scheelite-type yttrium orthovanadate by HISS -> calculated largest Eg near the Fermi energy 5.381 eV, calculated gap between the highest occupied and lowest unoccupied levels 5.381 eV; vs experiment: YVO4 (I41/amd): optical gap = 4.0 eV (approximate absorption edge)
21R-silicon carbide, Se incorporated on the C sublattice (Se(C)) (site 1 of 7), 3.57% Se by GFN1-xTB (tight binding) -> calculated largest Eg near the Fermi energy 0.641 eV, calculated gap between the highest occupied and lowest unoccupied levels 0.641 eV; vs experiment: undoped SiC (21R, R3m): band gap = 2.86 eV (exciton energy gap, at 4.2 or 6 K)
indium gallium aluminum nitride In3Ga4AlN8 [R3m, #160], neutral missing In atom (V(In)) (site 3 of 3), 48-atom cell by HSE03 -> calculated largest Eg near the Fermi energy 0.552 eV, calculated gap between the highest occupied and lowest unoccupied levels 0.552 eV, cell spin magnetic moment 3 Bohr magnetons, largest atomic spin magnetic moment 0.639 Bohr magnetons
delafossite CuGaO2 [R-3m], P substituting for Ga, 25% P by WC -> calculated largest Eg near the Fermi energy 1.065 eV, calculated gap between the highest occupied and lowest unoccupied levels 1.065 eV; vs experiment: undoped CuGaO2 (R-3m): band gap = 2.55 eV (powder, optical absorption)
rubidium thallium cadmium selenide RbTlCdSe2 [C2/m, #12], Pb incorporated on the Tl sublattice (Pb(Tl)), 16.7% Pb by LDA -> calculated largest Eg near the Fermi energy 0.936 eV, calculated gap between the highest occupied and lowest unoccupied levels 0.000 eV
calcium orthostannate (Ca2SnO4) [Pbam, #55], Zr incorporated on the Sn sublattice (Zr(Sn)), 1 in 4 by HSE06 -> calculated largest Eg near the Fermi energy 4.605 eV, calculated gap between the highest occupied and lowest unoccupied levels 4.605 eV; vs experiment: undoped Ca2SnO4 (Pbam): band gap = 5.05 eV
tilasite (CaMgAsO4F), P incorporated on the O sublattice (P(O)) (3-fold site), 12.5% P by r²SCAN -> calculated largest Eg near the Fermi energy 1.944 eV, calculated gap between the highest occupied and lowest unoccupied levels 0.742 eV
Ga7P3As4 [Imm2, #44], neutral P-on-As antisite defect (P(As)) (site 1 of 4), 28-atom cell by HSE06 -> calculated largest Eg near the Fermi energy 1.915 eV, calculated gap between the highest occupied and lowest unoccupied levels 1.915 eV